Simulation summary

Fe3NiB2 (Fmm2), strained +2.25% in shear between [001] and [100] by AM05 → magnetic moment 0.99 μB per atom
CoTiAl2 (R3m) by EAM (force field) (remark: doubtful: it relaxed to a cell whose proportions differ from the given one's by over 8%) → second-order elastic constant C44 32.41 GPa, polycrystalline Poisson's ratio ν (Hill average) 0.316, longitudinal wave speed cL in a polycrystal 5.742 km s⁻¹, S-wave velocity of the polycrystalline material 2.979 km s⁻¹, elastic Debye temperature θD 397.9 K
Sn4GeSi3 (R3m), -0.5% biaxial strain in the (0001) plane by PBEsol → strain perpendicular to the (0001) plane 0.343 %
CrMoB8 (C2/m), +3% (010) biaxial strain by PBEsol → mean atomic volume 8.2 A^3/atom
Mg2ZnO3 (P-3m1), +1.2% biaxial strain in the (0001) plane by r²SCAN → harmonic mean of the directional hole effective masses 1.121 m_0, ΔE vs. the undeformed cell 3.001 meV atom⁻¹, ⟨σ∥⟩ (tension positive) 4.526 GPa
HfZrNb2N4 (Pmm2), -1% biaxial strain in the (001) plane by r²SCAN → DOS near EF (about ±0.2 eV) 0.413 states/eV per atom, ΔE vs. the undeformed cell 4.646 meV atom⁻¹, ⟨σ∥⟩ (tension positive) -6.575 GPa
Cr2Te3 (R-3), +0.5% (11-20) biaxial strain by PBEsol → DOS near EF (about ±0.2 eV) 0.329 states/eV per atom, spin polarization near EF 74.45 %, max. atomic spin moment ms 2.998 μ_B, ΔE vs. the undeformed cell 0.317 meV atom⁻¹, ⟨σ∥⟩ (tension positive) 0.449 GPa; vs measured: Cr2Te3 (P-31c): ordered moment 2.78 μB (for Cr, the largest of three Cr sites, by neutron scattering, on a single crystal)
Ga3P2Sb (P3m1) by MACE-MPA-0 (machine-learned potential) → second-order elastic constant C44 31.03 GPa, polycrystalline Poisson's ratio ν (Hill average) 0.287, estimated Vickers hardness (empirical correlation) 4.848 GPa, longitudinal wave speed cL in a polycrystal 4.834 km s⁻¹, S-wave velocity of the polycrystalline material 2.641 km s⁻¹, elastic Debye temperature θD 305.6 K
fluorite-type PbF2, +1.2% (001) biaxial strain by PBE → mean atomic volume 18.2 A^3/atom; vs measured: unstrained PbF2 (Fm-3m): volume 17.38 Å³/atom (diffraction)
BaHfNi4Al6 (P6/mmm), -2.4% biaxial strain in the (0001) plane by SevenNet-0 (machine-learned potential) → ΔE vs. the undeformed cell 12.68 meV atom⁻¹, ⟨σ∥⟩ (tension positive) -5.480 GPa
CdSnS2 (P4mm) by LDA (remark: doubtful) → DOS near EF (about ±0.2 eV) 0.155 states/eV per atom
CuIn (Pm-3m) by r²SCAN → formation energy per atom 0.14 eV/atom
GeSiO4 (C2) by HSE06@PBE → theoretical minimum direct band gap 6.312 eV
HfZrAs2I2, nanosheet by PBE (remark: doubtful) → ionization energy 4.47 eV
cubic perovskite SrNbO3, under biaxial strain of +1% in the (001) plane, other dimensions fixed by r²SCAN → DOS near EF (about ±0.2 eV) 0.250 states/eV per atom, ΔE vs. the undeformed cell 3.301 meV atom⁻¹, ⟨σ∥⟩ (tension positive) 4.298 GPa
Bi2O2Se (I4/mmm), +3% [001] uniaxial strain by PBEsol → theoretical minimum direct band gap 1.479 eV
Zr2Ge2TeO (P4mm), at 2.5 gigapascals by PBEsol → theoretical Eg 0.00 eV
AlB3N3P (Cm) by vdW-DF-C09 → electron effective mass m* 0.57 m_0
WAs2 (I4/mmm) by PBE+D3(BJ) → mean atomic volume 17.4 A^3/atom
BaSrZr2O6 (Amm2), under biaxial strain of +4.5% in the (001) plane, other dimensions fixed by PBE → electron effective mass m* 0.58 m_0
Ti2W2CN (I-4m2) by PET-OMat-S (machine-learned potential) → second-order elastic constant C44 61.16 GPa
wurtzite GaP by GW (G₀W₀@PBE) → theoretical Eg 2.12 eV; vs measured: GaP (P63mc): band gap 2.19 eV (nanostructure, film, 10 K, photoluminescence excitation)
4H-SiC (P63mc) by GW (G₀W₀@PBEsol) → theoretical Eg 3.07 eV; vs measured: band gap 3.2 eV (4H, indirect)
Zr2HfO6 (P-3m1), at 2.5 gigapascals by AM05 → harmonic mean of the directional hole effective masses 0.707 m_0